First-principles data

crystal, symmetry, method, result, observed
Ba3Lu4O9, #146, DD-r²SCANH, calculated minimum direct band gap 6.054 eV, "band gap = 5.64 eV (powder, diffuse reflectance)"
Ti5In3, #65, PET-OMat-S (machine-learned potential), E_f -0.1 eV atom⁻¹, -